Computed values

CSeY₂ (space group P6₃/mmc) | PBEsol | volume per atom 19.7 Å3/atom
InRuSc₂ (space group P4/mmm), P = 4.5 GPa | MS2 | DOS near E_F (about ±0.2 eV) 0.343 states/eV per atom | average v_F 5.743 10⁵ m/s
O₂Ti-B | r²SCAN (remark: without LO-TO splitting) | highest-frequency Γ mode without LO–TO splitting 851 1/cm [measured: O2Ti (C2/m): highest zone-centre phonon 857 cm⁻¹ (nanostructure, Raman spectroscopy)]
AlIn₂N₅Sc₂ (space group R3̄m) | r²SCAN (remark: without LO-TO splitting) | highest-frequency Γ mode without LO–TO splitting 681 1/cm
CdGeP₂ chalcopyrite, -1.5% [001] uniaxial strain, lateral dimensions fixed | PET-OMat-S (machine-learned potential) | energy relative to the unstrained structure 1.406 meV atom⁻¹ | uniaxial stress σ (positive in tension) -1.315 GPa
CdS₄Zn₃ (space group P4̄3m) | DD-RSH-CAM | calculated bandgap 3.57 eV [measured: Cd0.25Zn0.75S (alloy, P63mc): band gap 3.2 eV (film, optical absorption)]
Sc7GaN8 (space group P4/mmm) | r²SCAN | volume per atom 11.2 Å3/atom
AuK₄P₂Rb (space group R3̄m) | HSE03 | volume per atom 31.2 Å3/atom